First-principles data

crystal & space group & experiment & theory & result \\
\hline
USi3 & Pm-3m & formation enthalpy -31.2 kcal/mol (298 K) & r2SCAN+rVV10, corrected for spin-orbit coupling & formation enthalpy -0.35 eV/atom \\
Gd$_{5}$Si$_{3}$ & P6$_{3}$/mcm & volume 25.19 Å³/atom (diffraction) & rev-vdW-DF2 & atomic volume 25.1 Å^3/atom \\